{"formula": "ordered Mg₀.₇₅Hg₀.₂₅O", "sg": "Pmn2₁, No. 31", "xc": "DFT-r2SCAN", "volume [Å³/atom]": 13}
{"formula": "Ruddlesden-Popper Sr2TiO4", "sg": "I4/mmm", "xc": "DFT-HSE06", "volume [Å³/atom]": 14, "experiment": "volume 13.58 Å³/atom (diffraction)"}
{"formula": "Zn₅Al₂S₈", "sg": "C2, No. 5", "xc": "DFT-HSE06", "computed least direct gap [eV]": 3.64}
{"formula": "K₂In₇Bi", "sg": "P4mm, No. 99", "case": "neutral missing indium atom", "xc": "r²SCAN+rVV10", "change of the net moment by a vacancy [μB]": 0.00}